Calculations on trigonal Hg3S2Se (space group No. 156) with mBJ (remark: doubtful: the gap is so narrow that the bands may be inverted) yield a mean electron effective mass of 0.04 electron masses. With DFT-PBE, we obtain for IrCo3Si4 (space group R3) (-1% biaxial strain in the (0001) plane) (remark: without LO-TO splitting) a highest zone-center phonon frequency of 423 cm⁻¹. Calculations on trigonal ordered ZnS0.5Se0.5 (space group No. 156) (under biaxial strain of -3.6% in the (0001) plane, other dimensions fixed) with DFT-PBEsol yield a hole mass (harmonic mean over directions) of 0.370 m_e, an energy relative to the unstrained cell of 33.03 meV/atom and a mean in-plane stress, positive in tension of -7.229 GPa. Calculations on hexagonal HgTe (mercury telluride) (space group No. 181) with DFT-PBE yield a volume of 32.9 Å³ per atom. Experiment gives HgTe (F-43m) a volume of 33.85 Å³/atom (diffraction). Calculations on WHfSTe3 (space group P3m1) with DFT-PBE (remark: doubtful: it includes the strain energy of another functional's geometry) yield a formation energy of -0.49 eV per atom. With DFT-PBE, we obtain for monoclinic Mo-Ru-Co compound Mo2Ru3Co (space group No. 8) a shortest distance from Co to its first shell of neighbours of 2.615 Å and a longest distance from Co to its first shell of neighbours of 2.744 Å. With PW91, we obtain for an ultrathin sheet of AlN (aluminum nitride) a formation energy of -0.91 eV per atom. With PBE0@PBE, we obtain for Si2N2O (space group Cmc21) (-0.5% biaxial strain in the (001) plane) a calculated band gap of 7.21 eV. With DFT-r2SCAN, we obtain for monoclinic PtPb3Se2Te2 (space group No. 6) a volume of 30.7 Å³ per atom. With MACE-MPA-0 (machine-learned potential), we obtain for hexagonal Co-Cu-In-Ga compound Co2Cu2InGa (space group No. 187) a lowest optical phonon at the zone centre (negative if imaginary) of -45.63 cm⁻¹. Calculations on Hf2Zr3Ti2N7 (space group C2/m) with SevenNet-0 (machine-learned potential) yield a lowest optical phonon at the zone centre (negative if imaginary) of 81.41 cm⁻¹. Calculations on PtAgCu3 (space group R3m) (+3.6% biaxial strain in the (11-20) plane, other dimensions held) with DFT-PBE yield a mean distance to the nearest neighbour of 2.676 Å, a shortest distance from Pt to its first shell of neighbours of 2.721 Å and a longest distance from Pt to its first shell of neighbours of 2.808 Å.